[HSE06@PBE] ordered BiI0.5Br0.5 in No. 8, shear strain of +3% between the [100] and [010] directions: calculated minimum direct band gap = 0.824 eV [experiment: BiI0.5Br0.5 (alloy, C2/m): band gap 0.1 eV (77 K, laser ARPES on cleaved)]
[MS2] RuLiGa2 in No. 225: average volume per atom = 13 Å^3/atom [experiment: volume 14.03 Å³/atom (diffraction)]
[LDA] thallium monoselenide in No. 221: bulk elastic modulus = 61 GPa [experiment: TlSe (TlSe type (TlSe I), I4/mcm): bulk modulus 26.8 GPa (polycrystal, 298 K, high-pressure X-ray diffraction)]
[PET-OMat-S (machine-learned potential)] Y3Sc4N7 in No. 12: formation energy = -1.8 eV atom⁻¹
[MS2] Ti8CN3 in No. 21, under biaxial strain of +2.4% in the (001) plane: calculated VBM–CBM gap = 0.0 eV
[r2SCAN] Ba2ZrTiO6 in No. 225: average volume per atom = 14 Å^3/atom
[PBEsol] beta-cesium chloride: static dielectric constant = 6 [experiment: CsCl (Pm-3m): static permittivity 7.2 (table mostly at 300 K)]
[rev-vdW-DF2] manganese chloride in No. 12, under biaxial strain of -1.2% in the (001) plane: magnetic moment per atom = 0.0 Bohr magnetons per atom
[GW (G0W0 from PBE)] B3 silver(I) bromide, (001) plane strained biaxially by +1.5%, remaining dimensions unchanged: calculated VBM–CBM gap = 2.5 eV [experiment: unstrained AgBr (Fm-3m): band gap 2.6 eV]
[PBEsol] Au3Cu4 in No. 44: formation energy = 0.0 eV atom⁻¹
[PBEsol] VCr2O6 in No. 113: DOS within ~0.4 eV of EF = 0.390 states/eV per atom, spin polarization ratio near the Fermi energy = 75.90 %, max. atomic spin moment ms = 2.255 Bohr magnetons, ΔE relative to the P42/mnm configuration = -0.008 meV per atom
[r2SCAN] Cd2HgSTe2 in Imm2, +1.6% uniaxial strain along [001]: average volume per atom = 32 Å^3/atom
[PBE] Nb2Se2STe, 2D sheet: DOS within ~0.2 eV of EF = 0.846 states/eV per atom
[LDA] gamma-titanium monohydride in No. 131: average volume per atom = 9 Å^3/atom
[SCAN] Te3MoO12 in Im-3m (remark: doubtful: it includes the strain energy of another functional's geometry): formation energy = -1.2 eV atom⁻¹
[PET-OMAD-S (machine-learned potential)] cadmium telluride, under biaxial strain of -1% in the (110) plane: average volume per atom = 34 Å^3/atom [experiment: unstrained CdTe (F-43m): volume 34.01 Å³/atom (diffraction)]